Simulation summary

B1 PbSe, -2% biaxial strain in the (001) plane / PET-MAD-S 1.6 (machine-learned potential) / lowest Γ-point phonon frequency excluding acoustic modes (imaginary reported as negative) 46.55 cm-1
KBiHf2O6 in Pmm2, -1.5% uniaxial strain along [010] / SCAN / strain energy 2.247 meV/atom / uniaxial tensile stress (negative in compression) -3.288 GPa
purple plague (AuAl2), on the lattice of AuGa2 / CHGNet 0.3.0 (machine-learned potential) / arithmetic mean of the Voigt and Reuss shear moduli 4.98 GPa / E_VRH 14.60 GPa / elastic stiffness coefficient c11 75.95 GPa / elastic stiffness coefficient c12 66.45 GPa / elastic stiffness coefficient c44 5.15 GPa / isotropic Poisson ratio (VRH) 0.465
HfMoCN in P3m1, -1.2% biaxial strain in the (0001) plane / optB86b-vdW / calculated bandgap energy 0.00 eV
antiperovskite Co3SnC / r²SCAN (remark: doubtful) / average volume per atom 11.2 Å³ per atom
Mo5Ag in P2/m, +1% uniaxial strain along [001] / GGA-PBE / first-shell Ag bond distance (max.) 3.367 Å / mean strain normal to the load axis -0.354 %
beta1-PdZn, -0.8% uniaxial strain along [001] / PET-MAD-S 1.6 (machine-learned potential) (remark: without LO-TO splitting) / highest phonon wavenumber at q = 0 (without LO–TO splitting) 199 cm-1
kesterite Cu2NiSnSe4 / GGA-PBEsol / average DOS within approximately ±0.2 eV of the Fermi level 0.714 states/eV per atom
KMgYN2 in P-4m2, at 3 GPa / TPSS / calculated bandgap energy 1.33 eV
TiAl in P4/mmm, on the lattice of MnAl / GGA-PBEsol / average nearest-neighbor distance 2.582 Å / mean distance between the titanium site and the 12 closest atoms 2.634 Å
high-temperature hexagonal CsCuCl3 in P63/mmc / GGA-PBE / average volume per atom 28.2 Å³ per atom [experiment: CsCuCl3 (P6122): volume = 26.94 Å³/atom (diffraction)]
SiO2 in P6322, at 8 GPa / PBEsol+D3(BJ) / lowest Γ-point phonon frequency excluding acoustic modes (imaginary reported as negative) -118.7 cm-1
Al3GaAs4 in P-43m, -1.5% biaxial strain in the (111) plane / r²SCAN / average volume per atom 22.4 Å³ per atom
NiGe in F-43m / GGA-PBEsol / theoretical density 6.052 g/cm³ / average nearest-neighbor distance 2.270 Å / unit-cell edge length a 5.243 Å / shortest interatomic distance involving Ni 2.270 Å
α-Sc, +2.25% biaxial strain in the (10-10) plane / TPSS / calculated bandgap energy 0.00 eV [experiment: unstrained Sc (P63/mmc): band gap = 0 eV (a metal, no gap)]
PbTiO3 in P4mm, +1.2% biaxial strain in the (001) plane / DFT-LDA (remark: without LO-TO splitting) / highest phonon wavenumber at q = 0 (without LO–TO splitting) 597 cm-1 [experiment: unstrained PbTiO3 (tetragonal, P4mm): highest zone-centre phonon = 794 cm⁻¹ (single crystal, A1(LO3) mode, Raman)]